DFT results

crystal  space group  functional  spin moment of Cu [μB]  experimental value
Ba₂Cu₃O₄Cl₂  I4/mmm, tetragonal  r2SCAN+D3  0.63  ordered moment 0.58 μB (for Cu, 5 K, neutron powder diffraction)
Tl-2212 (TBCCO-2212)  -  revPBE+D3  0.00  -
Ba₂CuTeO₆  C2/m, monoclinic  r2SCANh  0.71  -
caesium tetrachlorocuprate  Pnma, orthorhombic  revPBE+D3  0.51  -